DFT results

When CoFe (wairauite, Pm-3m) is measured, the density is 8.2 g/cm³.
Task: estimate the PBE result for CoFe (space group C2/m, No. 12).
Answer: lattice constant a 4.910 angstrom, b lattice parameter 8.001 angstrom, c-axis length 4.908 angstrom, density 8.370 g/cm3, average nearest-neighbour interatomic distance 2.445 angstrom and conventional unit cell angle β 109.1 degrees

Measurements on unstrained Bi2O2Se (I4/mmm) find a volume of 18.49 Å³/atom (diffraction).
Task: estimate the PBE+D3(BJ) result for bismuth oxyselenide (space group I4/mmm, No. 139) (-1.5% uniaxial strain along [001]).
Answer: average volume per atom 18.7 A^3/atom

Task: estimate the GW (G0W0@PBE) result for CdHgZn$_{2}$S$_{4}$ (space group P3m1, No. 156) (+2.4% biaxial strain in the (0001) plane).
Answer: theoretical lowest direct bandgap 1.422 eV

Q: What does PBE give for delafossite LuAgO$_{2}$?
A: The m$_{h}$* (harmonic average over directions) is 0.808 mₑ.

Q: What does PBE0 give for zinc tin nitride (space group R3m, No. 160) (remark: doubtful: the run may have ended in a false, metastable or unconverged electronic or spin state)?
A: The theoretical band gap is 0.00 eV.

Task: estimate the r2SCAN result for Hf$_{3}$TiAl$_{2}$C$_{2}$ (space group P-3m1, No. 164) (+1.5% biaxial strain in the (0001) plane, other dimensions held) (remark: doubtful).
Answer: strain-induced change in total energy 8.154 meV per atom

Task: estimate the MACE-MPA-0 (machine-learned potential) result for NiMn (space group R-3m, No. 166).
Answer: formation energy from the elements 0.05 eV per atom

In the lab, Na2MoO4 (Fd-3m) shows a refractive index of 1.714 (powder, at 589 nm, grain immersion).
Task: estimate the PBEsol result for cubic sodium molybdate.
Answer: lowest optical phonon frequency at Γ (imaginary shown as negative) 113.2 cm⁻¹, ε$_{∞}$ (isotropic average) 2.940, mean long-wavelength refractive index 1.715 and n$_{e}$ − n$_{o}$ 0.000

Task: estimate the r2SCAN result for germanium nitride (space group I-43d, No. 220).
Answer: electron band mass 0.22 mₑ

Task: estimate the r2SCANh result for Sc$_{2}$InGaO$_{6}$ (space group P-3m1, No. 164) (+1.5% uniaxial strain along [0001]).
Answer: theoretical lowest direct bandgap 3.338 eV

Task: estimate the PET-OMat-S (machine-learned potential) result for Ni$_{3}$Cu$_{2}$Al$_{5}$ (space group P4/mmm, No. 123) (-1.5% uniaxial strain along [110]).
Answer: average volume per atom 12.4 A^3/atom

Task: estimate the rev-vdW-DF2 result for WTiP$_{2}$I$_{2}$ (space group P-6m2, No. 187).
Answer: formation energy from the elements 0.07 eV per atom

Q: What does LDA give for Ge4SSeTe2 (space group Pm)?
A: The theoretical band gap is 0.66 eV.

Experimentally, SnO2 (P42/mnm) has a density of 6.95 g/cm³ (298 K).
Task: estimate the PBE result for tin dioxide (space group P3$_{2}$21, No. 154).
Answer: density 4.520 g/cm3, average nearest-neighbour interatomic distance 1.968 angstrom, lattice constant a 5.482 angstrom, c-axis length 6.383 angstrom and average Sn-site bond length (4 nearest neighbors) 1.972 angstrom

Task: estimate the LDA result for MnFePtNi$_{5}$ (space group Immm, No. 71) (remark: doubtful: it includes the strain energy of another functional's geometry).
Answer: relative energy E$_{rel}$ (reference: Amm2 ordering) 0.315 meV per atom

Q: What does r2SCAN give for ThFe$_{2}$ (space group Fd-3m, No. 227)?
A: The total magnetic moment per atom is 1.25 μB per atom.

Task: estimate the HSE06@PBE result for Ba$_{2}$HgGa$_{2}$O$_{6}$ (space group R-3m, No. 166).
Answer: theoretical lowest direct bandgap 2.145 eV

Q: What does PBEsol give for NiCu3 (space group R-3m)?
A: The product of resistivity and electron mean free path along the c direction is 10.26 10⁻¹⁶ Ω m².

Q: What does SevenNet-l3i5 (machine-learned potential) give for CoPtNi$_{2}$Al$_{4}$ (space group I4/mmm, No. 139)?
A: The K$_{0}$ is 160 GPa.

Q: What does r2SCAN give for MgZnAl4O8 (space group Cm)?
A: The average volume per atom is 9.7 A^3/atom.

Q: What does PBEsol give for Y2Sc2InN5 (space group I4mm) (-2% biaxial strain in the (001) plane)?
A: The theoretical lowest direct bandgap is 0.243 eV.

Experiment gives unstrained PtS2 (P-3m1) a band gap of 0.7 eV (powder, quoted from Hulliger).
Q: What does HSE06 give for 1T-platinum disulfide (space group P-3m1, No. 164) (on the lattice of PtSe2)?
A: The theoretical band gap is 0.66 eV.

As measured, GaN (wurtzite, P63mc) has a band gap of 3.39 eV (298 K).
Task: estimate the PBE0@PBE result for gallium nitride (space group P6$_{3}$/mmc, No. 194).
Answer: theoretical band gap 3.20 eV

Q: What does HSE06 give for InB$_{2}$N$_{3}$ (space group C2/m, No. 12) (remark: doubtful: the cells may differ in a second way, such as a distortion that only some of them made, so their differences needn't come from the stated change)?
A: The theoretical band gap is 1.45 eV.

Task: estimate the PBEsol result for Ba$_{3}$ZrSn$_{2}$O$_{9}$ (space group P4/mmm, No. 123) (at 8 GPa).
Answer: average volume per atom 13.7 A^3/atom

Q: What does PET-OMAD-S (machine-learned potential) give for Ti$_{2}$CuZnSi$_{4}$ (space group P-4m2, No. 115)?
A: The C44 is 102.5 GPa.

Task: estimate the PBE result for Ni$_{5}$Cu$_{3}$Al$_{4}$ (space group P3m1, No. 156) (at 5 GPa).
Answer: electronic DOS in a window of about ±0.4 eV centered on the Fermi energy 0.476 states/eV per atom

Task: estimate the r2SCAN result for Ge$_{4}$Si$_{3}$C (space group Cm, No. 8) (-3.6% biaxial strain in the (001) plane).
Answer: theoretical band gap 0.00 eV

Task: estimate the PET-OMat-S (machine-learned potential) result for Hf$_{4}$In$_{2}$CN (space group P-3m1, No. 164) (remark: without LO-TO splitting).
Answer: maximum zone-center phonon frequency (no LO-TO splitting) 611 cm⁻¹

Task: estimate the PET-OMat-S (machine-learned potential) result for Bi$_{2}$RuFeO$_{6}$ (space group R3, No. 146) (-1% biaxial strain in the (0001) plane).
Answer: strain-induced change in total energy 1.799 meV per atom and average in-plane normal stress (+ tensile, − compressive) -2.150 GPa

Q: What does PBEsol give for In$_{2}$AlAs$_{3}$ (space group P3m1, No. 156) (remark: without LO-TO splitting)?
A: The maximum zone-center phonon frequency (no LO-TO splitting) is 349 cm⁻¹.

Task: estimate the PBEsol result for arsenopyrite-type RuSbS (+0.75% uniaxial strain along [010]).
Answer: average volume per atom 18.1 A^3/atom